Task: estimate the r2SCAN and r2SCAN+rVV10 result for TmCsSiS4 (P212121, #19).
Answer: refractive indices for light polarised (along a) 2.158, refractive indices for light polarised (along b) 2.119 and refractive indices for light polarised (along c) 1.953

Task: estimate the r2SCAN and r2SCAN+rVV10 result for bismuth oxyiodate (Pca2$_1$).
Answer: refractive indices for light polarised (along a) 2.352, refractive indices for light polarised (along b) 2.228 and refractive indices for light polarised (along c) 2.350

Q: What does DFT (r2SCAN) give for stannite-type copper zinc silicon selenide?
A: The refractive indices for light polarised (across c) is 2.868 and the refractive indices for light polarised (along c) is 2.963.

Task: estimate the DFT (r2SCAN) result for CuBeGaSe$_3$ (copper beryllium gallium selenide) (Cm).
Answer: refractive indices for light polarised (along b) 2.731, refractive indices for light polarised (at θ = 40° from z and φ = 0° from x) 2.772 and refractive indices for light polarised (at θ = 50° from z and φ = 180° from x) 2.809

Task: estimate the DFT (r2SCAN) result for Pb5Zr3Ti2O15 (Cm).
Answer: refractive indices for light polarised (at θ = 11° from z and φ = 180° from x) 2.356, refractive indices for light polarised (at θ = 79° from z and φ = 0° from x) 2.446 and refractive indices for light polarised (along b) 2.460
In experiments on PbZr0.6Ti0.4O3 (alloy, R3m), the refractive index is 2.45 (film, at 800 nm, ellipsometry).

Task: estimate the DFT (r2SCAN) result for Cs$_4$Au$_6$S$_5$ (cesium gold sulfide) (P31m).
Answer: refractive indices for light polarised (across c) 2.172 and refractive indices for light polarised (along c) 1.936

Task: estimate the r2SCAN and r2SCAN+rVV10 result for P$_5$Sb (Cm).
Answer: refractive indices for light polarised (at θ = 21° from z and φ = 0° from x) 3.186, refractive indices for light polarised (along b) 3.529 and refractive indices for light polarised (at θ = 69° from z and φ = 180° from x) 3.687

Q: What does r2SCAN and r2SCAN+rVV10 give for Al$_5$Sb$_3$Se$_3$ (Pmm2)?
A: The refractive indices for light polarised (along a) is 2.754, the refractive indices for light polarised (along b) is 2.672 and the refractive indices for light polarised (along c) is 2.731.